HfV2SnS8 in P2/m by optB86b-vdW => near-Fermi-level density of states (DOS, window half-width ≈ 0.4 eV) 0.549 states/eV per atom, spin polarization P close to the Fermi level 66.10 %, largest atomic spin magnetic moment 1.105 μ_B
GeMn4V3 in R-3m by MACE-MPA-0 (machine-learned potential) => bulk modulus 238 GPa
Zr2NbB4 in Immm by r²SCAN => near-Fermi-level density of states (DOS, window half-width ≈ 0.2 eV) 0.364 states/eV per atom
Mn3Nb2Ti in P4/mmm, +3.6% uniaxial deformation along [001] by GGA-PBEsol => magnetization M 0.00 Bohr magnetons per atom
Cu2LuMg in Amm2 by HSE (remark: without LO-TO splitting) => highest optical phonon frequency at Γ 217 1/cm
GaIn7N5Sb3 in R3m by HSE => computed band gap Eg 0.00 eV
Co2RuV in P4/mmm by PET-OMat-S (machine-learned potential) => shear modulus (VRH average) 136.7 GPa, VRH-averaged elastic modulus E 343.7 GPa, C11 344.0 GPa, C12 198.4 GPa, C13 168.0 GPa, C33 363.3 GPa
InAlPAs in P3m1, +1.5% uniaxial strain along [1-100] by HSE => effective mass of electrons 0.15 mₑ
Ca3OTe2 in P-3m1 by LDA => computed minimum direct energy gap 1.030 eV
Hf2Zr2C2SeS in P3m1, P3m1 order with 37% unlike pairs by r2SCAN-L (remark: doubtful: it includes the strain energy of another functional's geometry) => relative energy taking the P-6m2 atomic ordering with 32% unlike-species pairs as zero 0.493 meV/atom
Rh2Cd3 in P-3m1 by HSE => average volume per atom 19.0 Å³ per atom
AlCo2Ti in P4/mmm by MACE-MPA-0 (machine-learned potential) => bulk modulus 175 GPa
Fe5GaSi2 in I4/mmm by LDA => magnetization M 0.35 Bohr magnetons per atom
tritungsten carbide (W3C) in Pnma by HSE => average volume per atom 12.9 Å³ per atom
Ag2IrSc4Zn in R-3m by GGA-PBEsol => near-Fermi-level density of states (DOS, window half-width ≈ 0.2 eV) 0.707 states/eV per atom
BGaN2 in Aem2, under 4 GPa pressure by rev-vdW-DF2 (remark: doubtful) => harmonic mean of the directional hole effective masses 1.031 mₑ
Os2Sc in Fd-3m by r²SCAN => near-Fermi-level density of states (DOS, window half-width ≈ 0.2 eV) 0.933 states/eV per atom, shear modulus (VRH average) 37.86 GPa, VRH-averaged elastic modulus E 108.1 GPa, C11 262.0 GPa, C12 241.8 GPa, C44 83.81 GPa
AlB2Ga2P5 in R3m, +2% uniaxial deformation along [0001] by PET-OMAD-S (machine-learned potential) => E_strained − E_unstrained 4.351 meV/atom, uniaxial stress σ (positive in tension) 4.156 GPa
NbPdPtRh in P4mm by r²SCAN => heat of formation -0.37 eV/atom
ordered Ba0.5Sr0.5MgAg in Cmmm by r²SCAN => heat of formation -0.19 eV/atom
B2 CoGa in Pm-3m, (111)-plane biaxial strain: +1.5%, cell clamped out of plane by r²SCAN => avg. NN distance rNN 2.463 Å, minimum first-shell coordination distance d_min of Ga 2.463 Å, maximum first-shell bond length around gallium 2.496 Å
zinc cyanamide (ZnCN2) in P63/mmc by HSE (remark: without LO-TO splitting) => highest optical phonon frequency at Γ 2300 1/cm
CoCu7 in P-6m2 by EAM (force field) => average volume per atom 13.1 Å³ per atom
Tl2Se5 in C2/m by r²SCAN (remark: doubtful) => harmonic mean of the directional hole effective masses 0.437 mₑ
AuNi6Pt in P4/mmm, -2.25% biaxial strain parallel to (001) by PBEsol+DMFT => long-time d-shell moment in the paramagnet (maximum over sites) 0.347 μ_B, largest instantaneous d-shell moment m_inst 1.046 μ_B, m*/m_band 2.157
C4MoV3 in I4/mmm by r2SCAN+SOC => heat of formation -0.42 eV/atom
Au2Se3Si in Cc by GGA-PBEsol => bulk modulus 30 GPa
WO3 in Pbcn, -3% biaxial strain in the (001) plane by r2SCAN+rVV10+SOC => average volume per atom 12.7 Å³ per atom [lab value: unstrained WO3 (P21/c): volume = 13.22 Å³/atom (diffraction)]
C4H5NO4S in P-1, +4.5% biaxial strain in the (001) plane, other dimensions held by HSE06+D3 => computed band gap Eg 5.10 eV
HgPbSe2 in P3m1 by r²SCAN => harmonic mean of the directional hole effective masses 0.681 mₑ
MgPbMn2Te4 in R3m, on the lattice of MgHgMn2Te4 by HSE12s => largest atomic spin magnetic moment 4.723 μ_B
CaRhIn2 in Cmcm by GGA-PBEsol => near-Fermi-level density of states (DOS, window half-width ≈ 0.2 eV) 0.495 states/eV per atom